First-principles data

formula, space group, system, functional, remark, result, measured
Sc2CuSe, Cmcm, -, DFT (r2SCAN), -, atomic volume 19 Å³ per atom, -
L10 PdAg, -, (110) surface, DFT (r2SCAN), -, E_surf 1.4 J/m², -
Al1 Cs3 Te3, "P21/c, No. 14", -, r2SCAN+rVV10, -, mass density 4.33 g/cc; signed distance to the hull of all other phases (positive above) -68 meV atom⁻¹; cohesive energy of the solid 3.12 eV per atom, -
AgBiO2, P21/m, "ion: Ag, by: vacancy, directions: 1", a learned potential (on structures that it relaxed and DFT didn't), -, MLIP migration energy for vacancy-mediated Ag diffusion along the most favorable pathway 0.09 eV, -
Co1 Nb4 Si1, "P4/mcc, No. 124", -, DFT (PBEsol), -, atomic volume 16 Å³ per atom, -
Ga1 O6 Ta1 Ti1, "P42nm, No. 102", (110) surface, r2SCAN+rVV10, -, semilocal electron affinity χ = E_vac − E_C 5.42 eV; E_vac − E_VBM (semilocal DFT) 7.74 eV, -
Mo1 Os1 Ta2, "Fm-3m, No. 225", -, DFT (r2SCAN), -, atomic volume 16 Å³ per atom, -
BaAg2SiTe4, I222, (010) surface, DFT (r2SCAN), "on (010), C next to Ag and Ba, H to Ag and Te", r2SCAN activation energy for dissociation of adsorbed CH4 2.69 eV; kinetic barrier to dissociative adsorption of CH4 gas with the r2SCAN meta-GGA 2.537 eV; r2SCAN energy of CH4 fragments coadsorbed on neighboring sites 2.46 eV; r2SCAN TS energy for CH4 dissociation relative to the gas-phase molecule and clean surface 2.54 eV, -
perovskite SrFeO3, -, "ion: O, by: vacancy, directions: 1", "r2SCAN (on a learned potential's structures, which DFT didn't relax again where its forces were small, with any size correction from that potential's own relaxations)", -, activation energy for oxygen migration by the vacancy mechanism along the most favourable path 0.81 eV, -
Ba1 Cu2 Pd3, "P6/mmm, No. 191", "neutral barium vacancy (V_{Ba}), μ_Ba at the Ba-rich limit", DFT (r2SCAN), -, formation energy E_f 4.3 eV, -
Bi8 Cu1 Ga15 P8, "C2, No. 5", -, r2SCAN+rVV10, -, mass density 6.35 g/cc; signed distance to the hull of all other phases (positive above) 104 meV atom⁻¹; cohesive energy of the solid 3.24 eV per atom; D(E_F) 0.22 per eV per atom, -
Ge1 Pt3, "C2/m, No. 12", (110) surface, the study of adsorption in BEEF-vdW (on RPBE's structures), -, BEEF-vdW uncertainty in the adsorption energy of CO 0.18 eV, -
Ag1 P2 Sb1 Te6, "R-3, No. 148", -, r2SCAN+rVV10, -, formation enthalpy 0.0 eV per atom, -
LiNbO3-type ZnTiO3, "R3c, No. 161", vanadium substitutional on titanium, "r2SCAN, against HSE06's band edges", -, donor ionization energy 1.98 eV; acceptor ionization energy ΔE_A from the valence band edge 3.01 eV; depth ΔE of the deepest defect level from the closer of E_c and E_v 1.98 eV, -
AgPS3, C2/m, -, r2SCAN+rVV10, -, calculated lowest direct bandgap 1.88 eV, -
hexagonal ZrO, P-62m, (11-20) surface, DFT (r2SCAN), -, "r2SCAN E_ads(NH3, molecular) -1.18 eV", -
Sb16Se21S3, P-1, interstitial Fe, "r2SCAN+rVV10, against HSE06's band edges", -, donor ionization energy 0.37 eV; acceptor ionization energy ΔE_A from the valence band edge 1.20 eV; depth ΔE of the deepest defect level from the closer of E_c and E_v 0.51 eV, -
Cd1 In1 Sb1 Te1, "R3m, No. 160", (01-18) surface, band alignment in G0W0 (on r2SCAN's bands), -, ionisation potential of the most stable crystal face from one-shot GW 5.60 eV; electron affinity χ at the G_0W_0 level 4.81 eV, -
stannite Cu2ZnSiTe4, I-42m, -, "r2SCAN+rVV10, with faces that a learned potential relaxed and DFT didn't", -, "E_f (5 nm NP, from slabs relaxed by MLIP, not DFT) -0.096 eV per atom", -
Ag24 Cd1 F48 Mg7, "P-1, No. 2", -, DFT (r2SCAN), -, mass density 5.85 g/cc; signed distance to the hull of all other phases (positive above) 31 meV atom⁻¹; cohesive energy of the solid 3.49 eV per atom, -
SrPbLa8Si6O26, P3, "gap: HSE06, wavelength: 589, thickness: 500", r2SCAN with independent particles and HSE06's gap, -, polarization-dependent absorption edge shift 0.01 eV; absorption coefficient at 589 nm 0.00 per μm; photovoltaic efficiency limit for an absorber thickness of 500 nm 0.0 %; ε_∞ (IPA) 3.45; Abbe number (ν_d) 48.3, -
Cl3 In1 Sn1, "R-3, No. 148", -, DFT (r2SCAN), -, r2SCAN high-frequency relative permittivity 4.45, -
Co7 W1, "P-6m2, No. 187", interstitial zinc (Zn_{i}), DFT (r2SCAN), "with one Co atom pushed out of its site, with the framework broken", Zn binding energy (one added atom) -2.94 eV, -
As3 Cd2 P1 Si2, "C2, No. 5", -, "the study of doping limits (r2SCAN+rVV10, against HSE06's band edges)", -, "CBM energy minus n-type Fermi-level pinning energy 0.18 eV; p-type doping limit relative to the valence band maximum -0.26 eV; max(n-type doping limit below CBM, p-type doping limit above VBM) 0.18 eV", -
La3O3Se, R-3, (11-23) surface, DFT (r2SCAN), -, "r2SCAN E_ads(H2, molecular) -0.07 eV", -
Cd2 Ge1 S4, "I-42m, No. 121", start: r²SCAN, G0W0 from r2SCAN, -, minimum direct gap from r²SCAN-based G₀W₀ 3.51 eV; offset of the smallest direct gap above the band gap in G0W0 starting from r2SCAN 0.11 eV, -
Au1 Ca2 Ga7, "P4mm, No. 99", (100) surface, DFT (r2SCAN), -, E_surf 0.9 J/m², -
U(C2O4)2·2H2O, "C2/c, No. 15", -, r2SCAN+rVV10, -, formation enthalpy -1.5 eV per atom, -
Bi1 Pb1 Tl2, "P4mm, No. 99", (001) surface, DFT (PBEsol), -, E_surf 0.3 J/m², -
Bi5 Mg1 Th3, "P63/mcm, No. 193", -, r2SCAN+rVV10, -, formation energy E_f of the most favorable swap defect between two different elements 0.98 eV, -
Fe5 Si3, "P63/mcm, No. 193", -, r2SCAN+rVV10, -, atomic volume 11 Å³ per atom, volume 11.58 Å³/atom (diffraction)
C2 U1 Zr1, "R-3m, No. 166", interstitial phosphorus (P_{i}), DFT (r2SCAN), -, change in the cell's net magnetic moment due to a single phosphorus interstitial 0.24 μ_B, -